Computed values

In2Ga2N3As (Pmm2), +3.6% biaxial strain in the (010) plane, other dimensions held
functional: GFN1-xTB (tight binding)
lowest zone-center optical phonon frequency (negative if imaginary): 34.38 1/cm

Al$_{8}$NP$_{7}$ (P$\bar{4}$m2, No. 115)
functional: DFT (PBEsol)
remark: without LO-TO splitting
ω$_{max}$(Γ): 537 1/cm

ordered In$_{0.25}$Al$_{0.75}$N (Pm, No. 6)
functional: WC
average volume per atom: 11.7 Å³ per atom

W$_{3}$Ti (Fm$\bar{3}$m, No. 225)
functional: DFT (r2SCAN)
density ρ: 15.77 g/cm3
average nearest-neighbor distance: 2.736 Å
unit-cell parameter a: 6.320 Å
Ti-site bond length averaged over the 8 nearest neighbours: 2.736 Å

Ti$_{2}$N$_{2}$Se (P$\bar{3}$m1, No. 164)
functional: vdW-DF2
average volume per atom: 14.0 Å³ per atom

MoP$_{2}$ (molybdenum diphosphide) (Cmc2$_{1}$, No. 36), uniaxially strained by -1.5% along [100], zero transverse strain
functional: hybrid DFT (HSE06)
remark: without LO-TO splitting
ω$_{max}$(Γ): 564 1/cm

Ca$_{2}$LaSe$_{3}$ (C2/m, No. 12)
functional: DFT (r2SCAN)
average volume per atom: 26.9 Å³ per atom

Hf2PtS6 (P-3m1)
functional: MACE-MPA-0+D3(BJ) (machine-learned potential)
G$_{VRH}$: 25.11 GPa
Hill Young's modulus E$_{H}$: 63.10 GPa
elastic modulus C$_{11}$: 155.7 GPa
elastic modulus C$_{12}$: 41.23 GPa
elastic modulus C$_{13}$: 13.75 GPa
elastic modulus C$_{33}$: 37.46 GPa

LuIr (P63/mmc)
functional: DFT (r2SCAN)
mean density of states in a window of roughly ±0.2 eV centred on E$_{F}$: 0.940 states/eV per atom
⟨v$_{F}$⟩: 3.582 10⁵ m/s

ZnCd$_{2}$Se$_{3}$ (P3m1, No. 156), uniaxially strained by -3% along [0001], zero transverse strain
functional: DFT (PBEsol)
lowest zone-center optical phonon frequency (negative if imaginary): 21.14 1/cm

BaNb$_{2}$O$_{6}$ (barium metaniobate) (C2/m, No. 12)
functional: hybrid DFT (HSE06)
shortest bond length from O to its first coordination sphere: 1.797 Å
maximum distance from O to its first-shell neighbors: 2.190 Å

V$_{3}$AlC$_{2}$ (P6$_{3}$/mmc, No. 194)
functional: MS0
ΔH$_{f}$: -0.53 eV/atom

In$_{2}$SeI$_{4}$ (I4/mmm, No. 139)
functional: DD-r2SCANH
calculated E$_{g}$ (direct): 2.399 eV

CuHg$_{2}$AlS$_{4}$ (I$\bar{4}$2m, No. 121)
functional: DFT (LDA)
electron effective mass: 0.07 m_e

Cu$_{2}$O (dicopper oxide) (Pn$\bar{3}$m, No. 224), under uniaxial strain of +1.5% in the [111] direction
functional: DFT (PBEsol)
lowest zone-center optical phonon frequency (negative if imaginary): 66.88 1/cm

BaYCuSe3 (Cmcm), -2% biaxial strain in the (001) plane
functional: DFT (r2SCAN)
calculated energy gap: 1.15 eV

ordered Hg$_{0.25}$Mg$_{0.75}$S (P$\bar{4}$m2, No. 115)
functional: DFT (PBEsol)
average volume per atom: 23.2 Å³ per atom

LiS$_{8}$ (C2/m, No. 12)
functional: HSE06+D3(BJ)
calculated energy gap: 0.00 eV

In2ZrF6 (C2/m), -1% uniaxial strain along [100]
functional: HISS
calculated energy gap: 3.57 eV

LiBaAs (P6$_{3}$/mmc, No. 194)
functional: DFT (PBEsol)
hole effective mass (harmonic mean over directions): 0.194 m_e
G$_{VRH}$: 29.05 GPa
Hill Young's modulus E$_{H}$: 69.86 GPa
elastic modulus C$_{11}$: 82.45 GPa
elastic modulus C$_{12}$: 16.91 GPa

CaMgAg$_{4}$ (F$\bar{4}$3m, No. 216)
functional: rSCAN
ΔH$_{f}$: -0.20 eV/atom

MgGeO3 (R32)
functional: hybrid DFT (HSE06)
calculated energy gap: 4.95 eV
experiment: MgGeO3 (Pbca): optical gap 5.68 eV (polycrystal, 295 K, diffuse reflectance)

Si$_{6}$GeC$_{5}$ (P31m, No. 157), [1$\bar{1}$00]–[0001] shear strain: +1.5%
functional: B1WC
calculated energy gap: 2.33 eV

KIrS$_{2}$ (P$\bar{3}$m1, No. 164)
functional: hybrid DFT (HSE06)
remark: without LO-TO splitting
ω$_{max}$(Γ): 350 1/cm